1T-vanadium disulfide [P-3m1], +2.4% strain along [11-20], no Poisson relaxation / DFT (LDA) / magnetization M: 0.00 μB per atom
cubic iron(II,III) sulfide (Fe3S4) [Fd-3m], at 5 gigapascals / DFT (LDA) / magnetization M: 0.00 μB per atom
rhombohedral manganese scandium oxide (MnSc2O) [R3m] / WC / magnetization M: 0.65 μB per atom
rhombohedral barium lanthanum ruthenium oxide (Ba2LaRuO6) [R-3], +1.5% isotropic strain within the (0001) plane / hybrid DFT (HSE06) (remark: not the ground state) / magnetization M: 0.30 μB per atom
tetragonal intermetallic Rh3CuNi4 [P4/mmm] / DFT (LDA) / magnetization M: 0.00 μB per atom
LaCo3Pd2 [Cmmm], -3% uniaxial strain along [010], other dimensions held / DFT (PBEsol) / magnetization M: 0.76 μB per atom
MnCuN [P4/nmm], at 12 GPa / hybrid DFT (HSE06) (remark: doubtful: it relaxed to a cell whose proportions differ from the given one's by over 8%) / magnetization M: 1.26 μB per atom
CeTeCl [P4/nmm] / rMS-RPBEl / magnetization M: 0.33 μB per atom
MnPd2Cu [Fm-3m] / DFT (LDA) / magnetization M: 1.11 μB per atom
Mn2GaC [C2/m] / hybrid DFT (HSE06) / magnetization M: 1.57 μB per atom
MnV2O4 [Fd-3m], on the lattice of ZnV2O4 / DFT (PBEsol) / magnetization M: 1.18 μB per atom; vs experiment: unstrained MnV2O4 (spinel, Fd-3m): saturation moment per atom 0.3 μB
tetragonal intermetallic VRh2Sn [I4/mmm] / WC / magnetization M: 0.34 μB per atom
FeIr3 [P4/mmm] / DFT (PBEsol) / magnetization M: 0.00 μB per atom
tetragonal iron cobalt germanide (Fe2CoGe) [P4/mmm] / hybrid DFT (HSE06) / magnetization M: 2.01 μB per atom; vs experiment: Fe2CoGe (F-43m): saturation moment per atom 1.25 μB (polycrystal, 5 K, SQUID magnetometry at 5 T)
orthorhombic intermetallic WMoIrCo [Pmmm], constrained to the WMoIrPt lattice / hybrid DFT (HSE06) / magnetization M: 0.25 μB per atom
orthorhombic intermetallic NiPt3Co4 [C222] / optPBE-vdW / magnetization M: 1.11 μB per atom